Simulation summary

According to PBE+D3(BJ), PbSnAs2 (R3m) has a density of 5.857 g/cm³, a mean distance to the nearest neighbour of 2.668 Å, a lattice constant a of 4.176 Å, a lattice constant c of 26.80 Å and a mean distance from the Sn site to its 4 nearest neighbours of 2.665 Å. According to DFT (PBE), γ-TiCu has a density of 6.387 g/cm³, a mean distance to the nearest neighbour of 2.609 Å, a lattice constant a of 3.127 Å, a lattice constant c of 5.925 Å and a shortest distance from Cu to another atom of 2.572 Å. In the lab, it shows a = 3.12, c = 5.92 Å (B11). In the lab, TiCu (amorphous) shows a density of 6.25 g/cm³. According to DFT-LDA, Sn₃N₄ (P31c) has a density of 5.905 g/cm³, a mean distance to the nearest neighbour of 2.016 Å, a lattice constant a of 9.044 Å, a lattice constant c of 6.544 Å and a mean distance from the Sn site to its 4 nearest neighbours of 2.027 Å. As measured, Sn3N4 (γ, spinel, Fd-3m) has a density of 7.42 g/cm³. At the DFT (PBEsol) level, LaScTa₂O₈ (P2) shows a density of 7.374 g/cm³, a mean distance to the nearest neighbour of 1.979 Å, a lattice constant a of 5.094 Å, a lattice constant b of 5.672 Å, a lattice constant c of 5.268 Å and a β of the conventional cell of 94.70 °. At the rev-vdW-DF2 level, ordered ZrSe₀.₇₅Te₁.₂₅ (Pm) shows a density of 6.002 g/cm³, a mean distance to the nearest neighbour of 2.790 Å, a lattice constant a of 6.616 Å, a lattice constant b of 3.827 Å, a lattice constant c of 13.55 Å and a β of the conventional cell of 90.17 °. At the DFT (PBEsol) level, Pt₇Rh (P4/mmm) shows a density of 20.30 g/cm³, a mean distance to the nearest neighbour of 2.691 Å, a lattice constant a of 6.677 Å, a lattice constant c of 2.694 Å and a mean distance from the Pt site to its 12 nearest neighbours of 2.816 Å. According to DFT (PBE), B2 CoFe (Pm-3m) has a density of 8.229 g/cm³, a mean distance to the nearest neighbour of 2.469 Å, a lattice constant a of 2.850 Å and a shortest distance from Co to another atom of 2.469 Å. Measurements on CoFe (Pm-3m) find a density of 8.23 g/cm³ (wairauite, calculated from X-ray cell) and a = 2.856 Å (wairauite). At the r2SCAN meta-GGA level, Cd₆HgSeTe₆ (Cm) shows a density of 5.943 g/cm³, a mean distance to the nearest neighbour of 2.789 Å, a lattice constant a of 19.99 Å, a lattice constant b of 4.603 Å, a lattice constant c of 11.26 Å and a β of the conventional cell of 111.9 °. At the DFT (PBE) level, In2AsSb (Pmc21) shows a density of 5.364 g/cm³ and a mean distance to the nearest neighbour of 2.732 Å. At the rev-vdW-DF2 level, InAlSeTe (P3m1) shows a density of 4.746 g/cm³, a mean distance to the nearest neighbour of 2.663 Å, a lattice constant a of 4.054 Å and a mean distance from the Al site to its 4 nearest neighbours of 2.633 Å. According to DFT (PBEsol), rutile NiF2 (P42/mnm) (remark: doubtful) has a density of 5.037 g/cm³, a mean distance to the nearest neighbour of 1.950 Å, a lattice constant a of 4.560 Å, a lattice constant c of 3.066 Å and a mean distance from the Ni site to its 6 nearest neighbours of 1.979 Å. In the lab, NiF2 (P42/mnm) shows a density of 4.7 g/cm³ (298 K) and a = 4.651, c = 3.084 Å (diffraction). At the DFT (PBEsol) level, ordered Si₁.₅Ge₁.₅N₄ (R3) shows a density of 4.712 g/cm³, a mean distance to the nearest neighbour of 1.765 Å, a lattice constant a of 9.374 Å, a lattice constant c of 5.755 Å and a mean distance from the Si site to its 4 nearest neighbours of 1.760 Å. According to DFT (PBE), Mn₆AlGaC₂ (Fm-3m) (spins alternating (111) planes) has a density of 6.653 g/cm³ and a mean distance to the nearest neighbour of 2.066 Å. At the DFT (PBEsol) level, ordered Sn₀.₁₂₅Si₀.₈₇₅ (R3m) shows a density of 3.028 g/cm³, a mean distance to the nearest neighbour of 2.374 Å, a lattice constant a of 3.932 Å, a lattice constant c of 38.74 Å and a mean distance from the Sn site to its 4 nearest neighbours of 2.522 Å. According to DFT (PBEsol), Fe4CoPd (Pm) has a density of 9.101 g/cm³, a mean distance to the nearest neighbour of 2.418 Å, a lattice constant a of 2.524 Å, a lattice constant b of 3.860 Å, a lattice constant c of 7.328 Å and a β of the conventional cell of 96.54 °. According to r2SCAN meta-GGA, Ba₄Y₂ScGaSe₁₀ (Cm) has a density of 5.080 g/cm³, a mean distance to the nearest neighbour of 2.780 Å, a lattice constant a of 18.31 Å, a lattice constant b of 4.279 Å, a lattice constant c of 13.62 Å and a β of the conventional cell of 91.89 °. According to DFT (PBEsol), ZnTiO₃ (R-3c) has a density of 5.264 g/cm³, a mean distance to the nearest neighbour of 1.933 Å, a lattice constant a of 5.115 Å, a lattice constant c of 13.47 Å and a mean distance from the Zn site to its 3 nearest neighbours of 1.926 Å. Experimentally, ZnTiO3 (R-3) has a density of 5.12 g/cm³ (298 K). According to DFT (PBEsol), face-centered cubic Pd (-1% biaxial strain in the (110) plane) has a density of 12.26 g/cm³, a mean distance to the nearest neighbour of 2.711 Å, a shortest distance from Pd to its first shell of neighbours of 2.711 Å, a longest distance from Pd to its first shell of neighbours of 2.772 Å and a strain normal to the (110) plane of 1.223 %. Measurements on unstrained Pd (Fm-3m) find a density of 12.02 g/cm³ (at STP). At the DFT (PBEsol) level, ordered In₀.₄Sc₀.₆N (Immm) shows a density of 6.137 g/cm³, a mean distance to the nearest neighbour of 2.246 Å, a lattice constant a of 3.229 Å, a lattice constant b of 4.553 Å, a lattice constant c of 16.00 Å and a mean distance from the In site to its 6 nearest neighbours of 2.305 Å. At the DFT (PBE) level, BiScO₃ (P4mm) shows a density of 6.710 g/cm³, a mean distance to the nearest neighbour of 2.074 Å, a lattice constant a of 3.849 Å, a lattice constant c of 5.045 Å and a shortest distance from Bi to another atom of 2.336 Å. At the DFT (PBE) level, Ca2TiSnO6 (P4/mmm) shows a density of 4.525 g/cm³, a mean distance to the nearest neighbour of 2.114 Å, a lattice constant a of 3.983 Å, a lattice constant c of 7.928 Å and a mean distance from the Ca site to its 12 nearest neighbours of 2.813 Å. According to DFT (PBEsol), MgCu3O4 (P3m1) has a density of 5.115 g/cm³, a mean distance to the nearest neighbour of 1.932 Å, a lattice constant a of 3.175 Å, a lattice constant c of 10.37 Å and a mean distance from the Cu site to its 4 nearest neighbours of 1.944 Å. According to DFT (PBE), LaBiAl2O6 (P4/mmm) has a density of 7.521 g/cm³, a mean distance to the nearest neighbour of 2.056 Å, a lattice constant a of 3.804 Å, a lattice constant c of 7.597 Å and a mean distance from the Bi site to its 12 nearest neighbours of 2.690 Å. According to DFT (PBEsol), Zn3Ru2 (P4132) has a density of 9.448 g/cm³, a mean distance to the nearest neighbour of 2.576 Å, a lattice constant a of 6.542 Å and a mean distance from the Zn site to its 12 nearest neighbours of 2.740 Å.